Simulation summary

In experiments on unstrained TaS2 (2H, P63/mmc), the highest zone-centre phonon is 400 cm⁻¹ (Raman spectroscopy).
Task: estimate the DFT (LDA) result for TaS2 (R-3m) (-2.4% biaxial strain in the (0001) plane) (remark: without LO-TO splitting).
Answer: top zone-centre optical mode 396 cm-1